AuTe2Cl (Cmcm), uniaxially strained by +1% along [100] | r2SCAN+D3(BJ) | average volume per atom 26.7 Å^3/atom [measured: unstrained AuTe2Cl (Cmcm): volume 26.16 Å³/atom (diffraction)]
Mg2TiSiO6 (R3) | r2SCAN meta-GGA | electron band mass 2.32 m₀